DFT results

VPb2Cl6 [C2/m] by rVV10 (remark: without LO-TO splitting) -> top zone-centre optical mode 257 cm^-1
tetragonal HfTiMnNi [P4mm] by DFT-PBEsol (remark: without LO-TO splitting) -> top zone-centre optical mode 314 cm^-1
monoclinic YSc3Al4Si4 [Cm] by DFT-r2SCAN (remark: without LO-TO splitting) -> top zone-centre optical mode 388 cm^-1
rhombohedral VPbO2 [R-3m], -1% uniaxial strain along [11-20] by SevenNet-l3i5 (machine-learned potential) (remark: without LO-TO splitting) -> top zone-centre optical mode 477 cm^-1
monoclinic Sc2In3YN6 [C2/m] by DFT-PBEsol (remark: without LO-TO splitting) -> top zone-centre optical mode 591 cm^-1
Cs2Na2HgSb2 [R-3m] by DFT-r2SCAN (remark: without LO-TO splitting) -> top zone-centre optical mode 194 cm^-1
orthorhombic Pt5Pb3 [Cmmm] by DFT-HSE06 (remark: without LO-TO splitting) -> top zone-centre optical mode 149 cm^-1
TiAl3-type VPt3, +1.5% uniaxial strain along [110], other dimensions held by DFT-r2SCAN (remark: without LO-TO splitting) -> top zone-centre optical mode 186 cm^-1
tetragonal La2ScSnN [P4/mmm] by DFT-PBEsol (remark: without LO-TO splitting) -> top zone-centre optical mode 355 cm^-1
tetragonal HfTi2Ag3 [P4/mmm] by DFT-r2SCAN (remark: without LO-TO splitting) -> top zone-centre optical mode 206 cm^-1
trigonal TiSnTe4 [P3m1], -0.75% biaxial strain in the (0001) plane by rVV10 (remark: without LO-TO splitting) -> top zone-centre optical mode 221 cm^-1
monoclinic Ag3Au3H4F2 [Cm] by PET-MAD-S 1.6 (machine-learned potential) (remark: without LO-TO splitting) -> top zone-centre optical mode 1911 cm^-1
ZrSi2CGe2 [Imm2], +3% biaxial strain in the (100) plane, other dimensions held by PET-OMat-S (machine-learned potential) (remark: without LO-TO splitting) -> top zone-centre optical mode 697 cm^-1
Nb5Ni [Cmmm], at 15 GPa by DFT-PBEsol (remark: without LO-TO splitting) -> top zone-centre optical mode 285 cm^-1
tetragonal In2SeI4 [I4/mmm] by rev-vdW-DF2 (remark: without LO-TO splitting) -> top zone-centre optical mode 140 cm^-1
CuAu-ordered copper indium sulfide, -0.5% biaxial strain in the (001) plane by DFT (LDA) (remark: without LO-TO splitting) -> top zone-centre optical mode 321 cm^-1; vs lab value: unstrained CuInS2 (I-42d): highest zone-centre phonon 328 cm⁻¹ (infrared spectroscopy)
weberite-type La3TaO7, +1% uniaxial strain along [100] by DFT-PBEsol (remark: without LO-TO splitting) -> top zone-centre optical mode 844 cm^-1
TiGe3C4 [P3m1] by DFT-PBEsol (remark: without LO-TO splitting) -> top zone-centre optical mode 757 cm^-1
tetragonal LuScTi4Co6 [I4/mmm], at 5 GPa by DFT-PBEsol (remark: without LO-TO splitting) -> top zone-centre optical mode 308 cm^-1
monoclinic IrSbP [P2_1/c] by DFT-PBEsol (remark: without LO-TO splitting) -> top zone-centre optical mode 467 cm^-1
diamond cubic tin, +0.5% biaxial strain in the (110) plane by PET-OMat-S (machine-learned potential) (remark: without LO-TO splitting) -> top zone-centre optical mode 177 cm^-1; vs lab value: Sn (diamond cubic (alpha-Sn), Fd-3m): highest zone-centre phonon 198 cm⁻¹ (film, 300 K, Raman spectroscopy)
monoclinic InScGe2O7 [C2] by DFT-r2SCAN (remark: without LO-TO splitting) -> top zone-centre optical mode 1002 cm^-1
InGaB2N4 [I-42m] by PET-OMAD-S (machine-learned potential) (remark: without LO-TO splitting) -> top zone-centre optical mode 902 cm^-1
cubic Fe2NiSn [F-43m] by DFT-r2SCAN (remark: without LO-TO splitting) -> top zone-centre optical mode 246 cm^-1
orthorhombic W3Nb [Pmm2] by DFT-PBEsol (remark: without LO-TO splitting) -> top zone-centre optical mode 284 cm^-1
hexagonal CsNaLa2O4 [P-6m2] by DFT-PBEsol (remark: without LO-TO splitting) -> top zone-centre optical mode 434 cm^-1
orthorhombic NbW2C2N [Amm2] by DFT-r2SCAN (remark: without LO-TO splitting) -> top zone-centre optical mode 656 cm^-1
monoclinic AgBTe2 [C2/m] by PET-MAD-S 1.6 (machine-learned potential) (remark: without LO-TO splitting) -> top zone-centre optical mode 939 cm^-1
tetragonal ScZr2ZnN [P4/mmm] by DFT-r2SCAN (remark: without LO-TO splitting) -> top zone-centre optical mode 588 cm^-1
cubic Al3BN4 [P-43m], at 1.5 GPa by DFT-PBEsol (remark: without LO-TO splitting) -> top zone-centre optical mode 762 cm^-1
orthorhombic In5P4Sb [Imm2], -3.6% biaxial strain in the (100) plane, other dimensions held by GFN1-xTB (tight binding) (remark: without LO-TO splitting) -> top zone-centre optical mode 394 cm^-1
hexagonal Y3CoAl3Si2 [P-62m] by SevenNet-0 (machine-learned potential) (remark: without LO-TO splitting) -> top zone-centre optical mode 275 cm^-1